Calculations on CuPt-type AgPd with DFT-r2SCAN yield an interband part of Im ε(ω) at a photon energy of 3 eV of 9.9 and an interband part of Im ε(ω) at a photon energy of 5 eV of 4.5. Calculations on C9H6FNO3S (P-1, no. 2) with r2SCAN+rVV10 yield an electron m* at 5° relative to [1−1−1] of 3.5 m_0, an electron m* at 24° relative to [01−1] of 5.8 m_0 and an electron mass 8° off the a-axis of 7.9 m_0. With r2SCAN+rVV10, we obtain for PS3Se (P21/c, no. 14) a K/μ of 2.56, a longitudinal wave velocity of 2.88 km/s, a sound velocity vT (shear mode) of 1.46 km/s, a mean sound velocity vm of 1.64 km/s, a Debye temperature of 165 K and a minimum lattice thermal conductivity of 0.37 W m⁻¹ K⁻¹. Calculations on Fe3NbTi2 (P4/mmm, no. 123) with DFT-r2SCAN yield a Nb NQCC (absolute value) of 4.34 MHz and a highest pure quadrupole resonance frequency of niobium of 0.724 MHz. Calculations on AsFO (P21/c, no. 14) with r2SCAN+rVV10 yield an average electron effective mass of 1.10 m_0. Calculations on AgCl4RbZn (P21/m, no. 11) with r2SCAN+rVV10 yield an average electron effective mass of 0.42 m_0. Calculations on GdRh5 (P6/mmm, no. 191) with DFT-r2SCAN yield a Rh–Rh nearest-neighbor distance of 2.60 angstrom and a Gd–Rh nearest-neighbor distance of 3.00 angstrom. Calculations on C4H5LiO6 (P21, no. 4) with r2SCAN+rVV10 yield a C44 of 10.7 GPa, a C55 of 27.8 GPa, a C66 of 8.5 GPa, a C15 of -5.7 GPa, a C25 of -5.4 GPa and a C35 of 20.6 GPa. Calculations on breyite (CaSiO3) (P-1) with DFT-r2SCAN yield a C45 of 5.7 GPa, a C46 of -4.4 GPa and a C56 of -10.2 GPa. In experiments on Cu2O7V2 (C2/c), the bulk modulus is 53.9 GPa (single crystal, single-crystal X-ray diffraction in helium). With DFT-r2SCAN, we obtain for β-Cu2O7V2 a pressure derivative of the band gap of -37.9 meV/GPa, a theoretical volumetric deformation potential of the energy gap of 2.62 eV, a theoretical direct-gap volume deformation potential aV of 2.78 eV, a log-log slope of magnetic moment versus volume of -0.01 and a bulk modulus of 69.1 GPa. Calculations on Ge2Sc6SnTe3 (C2/m, no. 12) with DFT-HSE06 yield a theoretical electronic band gap of 0.00 eV. Calculations on CaO6SbTa (P-31c, no. 163) with DFT-r2SCAN yield a Ta NQCC (absolute value) of 1169 MHz, a highest pure quadrupole resonance frequency of tantalum of 251 MHz, a principal EFG component Vzz at the Sb site of 2.20 ×10²¹ V/m², an EFG asymmetry parameter η at the Sb site of 0.00, a Sb NQCC (absolute value) of 28.9 MHz and a highest pure quadrupole resonance frequency of antimony of 8.66 MHz.